First-principles data

beta-gallium(III) oxide, geometry optimized with r2SCAN | DFT-HSE06 (remark: on the structure from r²SCAN) | optical dielectric constant: 3.59; vs observed: electronic permittivity = 3.7 (square of refractive index)
beta-K2SO4-type barium orthosilicate, geometry optimized with r2SCAN | an optimally tuned hybrid with spin-orbit coupling | computed E<sub>gap</sub>: 7.69 eV
TiAu<sub>2</sub> [#139] | PBE0 | Ti spin moment: 0.81 μB
rocksalt silver chloride, geometry optimized with r2SCAN | LC-ωPBE | computed E<sub>gap</sub>: 7.59 eV; vs observed: band gap = 3.25 eV (indirect)
kagome-staircase nickel orthovanadate | rVV10 | bulk elastic modulus: 134 GPa; vs observed: bulk modulus = 143 GPa (powder, high-pressure X-ray diffraction to 7.6 GPa)
CsCl-type thallium(I) chloride, r2SCAN+rVV10 optimized structure | r2SCAN+rVV10 with independent particles and HSE06's gap, at long wavelengths | refractive index: 2.29 | birefringence δ: 0.000; vs observed: refractive index = 2.247 (at 589 nm)
ZnTe [F-43m] | SCAN | longitudinal velocity of sound: 3.83 km s⁻¹ | S-wave velocity V<sub>S</sub>: 2.11 km s⁻¹ | Debye temperature: 228 K; vs observed: longitudinal speed of sound = 3.8 km/s (298 K), Debye temperature = 223 K (zincblende, from elastic constants, low-temperature limit)
ZnCr<sub>2</sub>Se<sub>4</sub> [#227] | DFT-PBEsol | computed E<sub>gap</sub>: 0.53 eV; vs observed: band gap = 1.3 eV (295 K, optical)
clinopyroxene calcium magnesium metasilicate | DFT-PBEsol | aggregate shear modulus: 66.8 GPa | aggregate Young's modulus: 166 GPa | isotropic Poisson's ratio: 0.242 | c<sub>11</sub>: 200 GPa | c<sub>12</sub>: 71.8 GPa | c<sub>13</sub>: 56.9 GPa; vs observed: shear modulus = 63.7 GPa (diopside), Young's modulus = 160.3 GPa (diopside, isotropic mean value for mineral), Poisson's ratio = 0.26 (diopside)
MgCu2-type CePt<sub>2</sub> | r2SCAN+D4 | average volume per atom: 19.3 A^3/atom
LaTi<sub>2</sub>Al<sub>20</sub> [#227] | MS2 | average volume per atom: 17.1 A^3/atom; vs observed: volume = 17.52 Å³/atom (298 K, diffraction)
MgNi<sub>3</sub>C [#221] | DFT-r2SCAN | Ni spin moment: 0.15 μB
cubic cesium tin trichloride | optB88-vdW | E<sub>form</sub>: -1.69 eV per atom
bixbyite indium(III) oxide | PBE0 (remark: of the electrons alone, at long wavelengths) | refractive index: 2.00 | birefringence δ: 0.000; vs observed: refractive index = 2.08 (cubic, Tl2O3 type, at 589.3 nm)
Fe<sub>2</sub>BP<sub>3</sub>O<sub>12</sub> [#176] | optB86b-vdW (remark: in its own antiferromagnetic order) | net magnetic moment μ: 0.00 μB per atom
β-gallium(II) sulfide | DFT-r2SCAN | longitudinal velocity of sound: 3.56 km s⁻¹ | S-wave velocity V<sub>S</sub>: 2.14 km s⁻¹ | Debye temperature: 193 K; vs observed: Debye temperature = 215 K (hexagonal)
NaYbS<sub>2</sub> [#166] | DFT (LDA) | Yb spin moment: 0.47 μB
rhombohedral praseodymium aluminate | r2SCANh (remark: 4f levels left out) | computed minimum direct energy gap: 5.36 eV
WOF4 [P-1] | DFT-PBEsol (remark: it relaxed far from the starting structure) | average volume per atom: 18.8 A^3/atom; vs observed: WOF4 (C2/m): volume = 14.86 Å³/atom (diffraction)
Sr<sub>2</sub>Si<sub>5</sub>N<sub>8</sub> [#31] | DFT-PBE | average volume per atom: 12.4 A^3/atom
hexagonal titanium diboride | vdW-DF3-opt2 | bulk elastic modulus: 260 GPa; vs observed: bulk modulus = 260 GPa (powder, high-pressure X-ray diffraction)
δ-TiH2 [Fm-3m] | DFT-HSE06 | net magnetic moment μ: 0.11 μB per atom
cadmium chloride [#166] | revPBE+D3 (remark: without LO-TO splitting) | highest optical phonon frequency at Γ: 227 cm⁻¹
IrGe [Pnma] | HSE06+D3 | average volume per atom: 14.7 A^3/atom; vs observed: volume = 15.37 Å³/atom (diffraction)